Computed values

Formula  Symmetry  System  Theory  Remark  Result  experiment
Si4 Ta1 Ti1  F222, no. 22  (110)-oriented surface, 6.2-Å-thick slab  PET-OMAD-S (machine-learned potential)  -  surface energy 2.62 J/m2  -
Al2 Ga4 N5 P1  P3m1, no. 156  neutral Vac$_\text{N}$ center (site 3 of 5), calculated in a cell of 36 atoms  PBE  -  density of states within about 0.4 eV of the Fermi level 0.110 states/eV per atom  -
Co3 Fe1  Pm$\bar{3}$m, no. 221  (111)-oriented surface, 8.0-Å-thick slab  PBEsol  -  work function 5.16 eV  -
Hg2ZnS2Se  P3m1  (11-20) surface, 8.3 Å film  PBE  -  electron affinity 4.67 eV  -
HfNbC2  P3m1  N substituting for C, 1 in 18  optB88-vdW  -  density of states within about 0.4 eV of the Fermi level 0.421 states/eV per atom  -
Ge1 S2  P4$_2$/nmc, no. 137  2D sheet, 2 ML  LDA  -  ionization potential 5.41 eV  -
Al1 In4 P5  I$\bar{4}$, no. 82  As$_\text{P}$ center (next to 4 In), substituted fraction x = 1/15  PET-MAD-S 1.6 (machine-learned potential)  -  substitution energy 0.04 eV  -
S2 Ta1  R$\bar{3}$m, no. 166  2D sheet, 4 ML  LDA+SOC  -  density of states within about 0.2 eV of the Fermi level 0.509 states/eV per atom  -
GaBNP  P-6m2  O substituting for N, 1 in 9  PBE+D3(BJ)  -  lattice constant a 3.201 Å; lattice constant c 6.482 Å; mean distance from the doped site to its 3 nearest neighbours 1.915 Å; change in volume per atom -3.554 %  -
Au2 Li4 Si1 Sn1  R3m, no. 160  neutral Vac$_\text{Au}$ center (11-fold site), pure-element reservoirs, 32-atom supercell  SCAN  doubtful: it includes the strain energy of another functional's geometry  formation energy 2.31 eV  -
tetragonal SrTiO$_3$  -  -  PBEsol  -  calculated widest gap near the Fermi level 1.978 eV; calculated gap between filled and empty levels 1.978 eV  band gap 3.25 eV (perovskite, single crystal, 8 K, time-gated photoluminescence)
Ag1 Al1 S2  P3m1, no. 156  -  r2SCAN+D3(BJ)-ATM  -  calculated widest gap near the Fermi level 2.356 eV; calculated gap between filled and empty levels 2.356 eV  Ag1 Al1 S2 (chalcopyrite, I-42d): band gap 3.13 eV
Cs5RbCl6  P-3m1  -  PBEsol  -  elastic constant C33 20.35 GPa; elastic constant C44 11.11 GPa  -
Cd3 Se2 Te2 Zn1  Amm2, no. 38  -  r2SCAN  -  density 5.587 g/cm³; mean distance to the nearest neighbour 2.630 Å; lattice constant a 4.395 Å; lattice constant b 8.864 Å; lattice constant c 12.45 Å; mean distance from Te to its 4 nearest neighbours 2.765 Å  -
Al1 In1 P1 Sb1  R3m, no. 160  (11$\bar{2}$0)-oriented surface, 8.4-Å-thick slab  PBEsol  -  mean distance to the nearest neighbour 2.501 Å; distance between the film's outermost nuclei 7.693 Å; shortest distance between two atoms 2.357 Å  -
Ca4PAsI2  C2/m  (010) surface, 4.4 Å film  PBE  -  calculated band gap 1.55 eV  -